DFT results

RbBiGeS4 (P21/c); PBE; volume: 29.2 Å³ per atom [measured: volume 27.41 Å³/atom (153 K, diffraction)]
rhombohedral BiFeO₃; B3LYP (remark: from a calculation that gave no moduli); elastic constant C11: 190 GPa; elastic constant C12: 88.7 GPa; elastic constant C13: 17.2 GPa; elastic constant C33: 121 GPa; elastic constant C44: 13.7 GPa; elastic constant C66: 50.7 GPa [measured: C11 215 GPa (by acoustic pump-probe spectroscopy, on a single crystal), C44 40 GPa (by acoustic pump-probe spectroscopy, on a single crystal)]
alpha-SrTa₂O₆; HSE06; volume: 13.2 Å³ per atom [measured: volume 13.12 Å³/atom (diffraction)]
MoI2 (Cmce); r2SCANh; net moment: 0.00 μB per atom